Formula, Symmetry, Theory, Lattice parameter a [angstrom], Unit cell dimension c [angstrom], measured
Cs1 O8 Te3 Y1, R-3, BEEF-vdW, 7.483, 29.732, "a = 7.377, c = 28.933 Å (298 K, diffraction)"